Simulation summary

When ordered In$_{0.5}$Ga$_{0.5}$Sb$_{0.75}$P$_{0.25}$ in #42 is calculated with DFT-PBE (remark: doubtful: it includes the strain energy of another functional's geometry), the formation energy is -0.15 eV/atom.
When GeSn$_{2}$N$_{4}$ in #6 is calculated with SevenNet-l3i5+D3(BJ) (machine-learned potential), the formation energy is 0.09 eV/atom.
When GeSi$_{2}$N$_{4}$ in #11 is calculated with LAK (remark: doubtful: it includes the strain energy of another functional's geometry), the formation energy is -0.89 eV/atom.
When ordered Ga$_{0.6}$Al$_{0.4}$As$_{0.8}$P$_{0.2}$ in #8 is calculated with PET-OMAD-S (machine-learned potential), the formation energy is -0.37 eV/atom.
We ran DFT-PBEsol on α-AuTi$_{3}$ in #221 and found that its formation energy is -0.27 eV/atom.
We ran PET-MAD-S 1.6 (machine-learned potential) on Na$_{3}$Li$_{3}$Cl$_{4}$Br$_{2}$ in #12 and found that its formation energy is -2.00 eV/atom.
We ran PET-OMat-S (machine-learned potential) on AlBNP in P3m1 and found that its formation energy is -0.77 eV/atom.
We ran DFT-PBE on orthorhombic PtSi in #62 and found that its formation energy is -0.66 eV/atom. In experiments on it, the formation enthalpy is -120 kJ/mol, or -0.62 eV/atom (298.15 K).